First-principles data

Compound  Symmetry  Case  lab value  Functional  Remark  Result
SnSe, doped with 10^18.83 cm⁻³ Na, grown at 370 °C with anion share 1  -  -  -  Ours   (r²SCAN)  an upper limit  log10 of the number of compensating elementary charges per cm³ 12
Si: silicon with 1 Cu, 1 Si and 2 H added, in charge state +1, structure 7d1cb1  -  -  -  Ours   (PBEsol)  -  E_rel (start = 0) -1.50 eV
CuAlTeSe  I2_12_12_1, No. 24  (101) facet  -  HSE06, with the vacuum from r²SCAN+rVV10  -  ionization energy I from DFT-HSE06 5.67 eV; depth of the HSE06 conduction band edge below the vacuum level at the most stable surface 3.74 eV
Sn defect in Al28Ga19In1N48 (+2% strain)  -  -  -  Ours   (r²SCAN, Freysoldt)  -  (+/−) CTL depth -0.242 eV; correlation energy U of the defect center 0.571 eV; optical ionization energy E_opt 0.884 eV
NiAsSe  P2_13, No. 198  -  -  r²SCAN  -  total magnetic moment per atom 0.00 μB per atom
10^17.2 cm⁻³ Zn-doped CuInSe2 from growth at 600 °C, Cu share 0.8 and anion share 0.6  -  -  -  HSE with 33% exact exchange  -  log10 of the hole concentration in cm⁻³ 17.84; acceptor ionisation energy 0.0386 eV; thermodynamic supersaturation -0.680 eV
SrPbTi2O6  R3  -  -  r²SCAN  -  calculated lowest direct bandgap 2.82 eV
YMgI5  I4/m, No. 87  -  -  r²SCAN+rVV10  -  formation energy from the elements -1.36 eV per atom
kyanite (Al2SiO5)  -  -  formation enthalpy = -2590 kJ/mol (298.15 K, solution calorimetry and heat capacities)  r²SCAN  -  formation energy from the elements -3.21 eV per atom
CoNbO4  C2/m, No. 12  -  -  r²SCAN+U  -  formation energy from the elements -2.21 eV per atom
H in Rh with 10 ppm Pt at 150 °C and +0.8 GPa  -  -  -  PBE  positive pressure is hydrostatic tension  E_mig 0.474 eV; trap binding energy 0.000372 eV
OsIrAl2Si  I4mm, No. 107  -  -  a learned potential, on a structure that the potential relaxed and DFT didn't  -  MLIP-relaxed volume (no DFT relaxation) 13.41 Å³/atom; energy of formation ΔE_f from a machine-learned interatomic potential at the geometry optimized with that potential rather than DFT -0.584 eV per atom; machine-learned force field energy above the hull of competing phases (MLFF-optimised geometry, not optimised by DFT) 114 meV atom⁻¹